{"compound": "Hg3SSe2", "space_group": "P3m1", "system": "-1% uniaxial strain along [0001]", "method": "CAM-B3LYP", "computed Eg^dir [eV]": 2.261}
{"compound": "C₈O₄Te₂", "space_group": "Pnnm, no. 58", "system": "+3% biaxial strain parallel to (001), zero out-of-plane strain", "method": "HSE06+D3", "computed Eg^dir [eV]": 1.775}
{"compound": "C7H6ClN3O4S2", "space_group": "P1", "system": "+1.5% biaxial strain in the (001) plane, other dimensions held", "method": "HSE06+D3", "computed Eg^dir [eV]": 4.639, "reciprocal of the direction-averaged inverse hole effective mass [m0]": 5.983}
{"compound": "spinel zinc gallate", "method": "GW (G₀W₀@PBEsol)", "computed Eg^dir [eV]": 4.539}
{"compound": "Sn2Pb2SSe3", "space_group": "P3m1", "system": "at 3 GPa", "method": "PBE0", "computed Eg^dir [eV]": 1.635}
{"compound": "CS14", "space_group": "R-3m", "method": "DD-r²SCANH", "computed Eg^dir [eV]": 4.323}
{"compound": "Ag₂SrBaO₈", "space_group": "P1, no. 1", "system": "at the lattice parameters of BaSrCu₂O₈", "method": "GW (G₀W₀@r²SCAN)", "computed Eg^dir [eV]": 2.111}
{"compound": "beta-antimony trioxide", "system": "uniaxially strained by -0.75% along [001]", "lab value": "unstrained Sb2O3 (orthorhombic, Pccn): optical gap = 3.3 eV", "method": "HSE06@PBE", "computed Eg^dir [eV]": 2.786}
{"compound": "MgZn3S3Te", "space_group": "R3m", "method": "LDA", "remark": "doubtful: the gap is so narrow that the bands may be crossed or inverted", "computed Eg^dir [eV]": 0.044}
{"compound": "rocksalt magnesium sulfide", "space_group": "Fm-3m, no. 225", "method": "HSE06", "computed Eg^dir [eV]": 4.830}
{"compound": "Bi₂MgO₆", "space_group": "C2/m, no. 12", "lab value": "Bi2MgO6 (P42/mnm): optical gap = 1.8 eV (diffuse reflectance)", "method": "HSE06", "computed Eg^dir [eV]": 1.290, "optical transition energy (median) [eV]": 6.054}
{"compound": "bismuth telluride", "space_group": "P-3m1, no. 164", "system": "+2% biaxial strain parallel to (0001), zero out-of-plane strain", "lab value": "unstrained Bi2Te3 (R-3m): smallest direct gap = 0.18 eV", "method": "LDA", "computed Eg^dir [eV]": 0.530}
{"compound": "Sc₄Ca₂SrO₉", "space_group": "R32, no. 155", "method": "GW (G₀W₀@PBE)", "computed Eg^dir [eV]": 5.739}
{"compound": "cadmium indium sulfide", "space_group": "R3m, no. 160", "lab value": "CdIn2S4 (Fd-3m): smallest direct gap = 2.62 eV (300 K, absorption)", "method": "CAM-B3LYP", "computed Eg^dir [eV]": 3.195}
{"compound": "TaY₃O₇", "space_group": "Cmcm, no. 63", "system": "sheared by +4.5% between the [001] and [100] axes", "method": "HSE06", "computed Eg^dir [eV]": 5.199, "strain energy [meV per atom]": 8.710, "shear stress [GPa]": 4.730}
{"compound": "Ag₂I₄BrCl", "space_group": "Pm, no. 6", "method": "LDA", "computed Eg^dir [eV]": 1.328}
{"compound": "Cd₅OSe₄", "space_group": "I-4m2, no. 119", "system": "at the lattice parameters of Cd₅OS₄", "method": "mTASK", "computed Eg^dir [eV]": 1.875}
{"compound": "Si₃H₁₂AlN", "space_group": "R3m, no. 160", "method": "revPBE0", "computed Eg^dir [eV]": 6.397}
{"compound": "Na3SeH", "space_group": "Pm-3m", "method": "PBEsol", "computed Eg^dir [eV]": 2.948}
{"compound": "CsScH2P2O8", "space_group": "P21/c", "method": "r²SCAN+D3(BJ)", "computed Eg^dir [eV]": 5.668}
{"compound": "Ga8Te5Se3", "space_group": "Pm", "system": "Pm order with 36% unlike pairs", "method": "AK13", "computed Eg^dir [eV]": 1.469}
{"compound": "Mg₄KPAs₂", "space_group": "P4/mmm, no. 123", "system": "at a pressure of 4 GPa", "method": "PBEsol", "computed Eg^dir [eV]": 0.704}
{"compound": "willemite-II silicon nitride", "space_group": "I-43d, no. 220", "system": "+1.5% (001) biaxial strain", "lab value": "unstrained Si3N4 (c (cubic), Fd-3m): band gap = 4.8 eV", "method": "PBEsol", "computed Eg^dir [eV]": 4.027}
{"compound": "InAlGa₄N₆", "space_group": "Cmmm, no. 65", "method": "GW (G₀W₀@r²SCAN)", "computed Eg^dir [eV]": 2.527}
{"compound": "zirconium disulfide", "system": "nanosheet", "method": "HSE06@PBE", "computed Eg^dir [eV]": 2.901}
{"compound": "hexacyanocobaltic acid", "space_group": "P-31m, no. 162", "method": "PBEsol", "computed Eg^dir [eV]": 4.419}
{"compound": "helium", "space_group": "Fm-3m, no. 225", "method": "r2SCAN", "computed Eg^dir [eV]": 19.96}
{"compound": "Mg4Ge3Se5Te2", "space_group": "R3m", "system": "-3% biaxial strain in the (0001) plane", "method": "HSE06", "computed Eg^dir [eV]": 1.535, "strain energy [meV per atom]": 16.17, "mean in-plane stress σ∥ (positive = tensile) [GPa]": -3.931}
{"compound": "molybdenum diselenide", "space_group": "P-6m2, no. 187", "system": "at a pressure of 0.5 GPa", "lab value": "MoSe2 (P63/mmc) at ambient pressure: smallest direct gap = 1.47 eV (single crystal, optical absorption)", "method": "rev-vdW-DF2", "computed Eg^dir [eV]": 1.500}
{"compound": "Bi₂Ca₅OSe", "space_group": "P4/mmm, no. 123", "method": "HSE06", "computed Eg^dir [eV]": 1.581}
{"compound": "C₁₄H₆Br₂O₂", "space_group": "P-1, no. 2", "system": "at a pressure of 4 GPa", "method": "HSE06+D3(BJ)", "computed Eg^dir [eV]": 1.910}
{"compound": "GaHg₂RbTe₄", "space_group": "I222, no. 23", "method": "DSH", "computed Eg^dir [eV]": 2.078}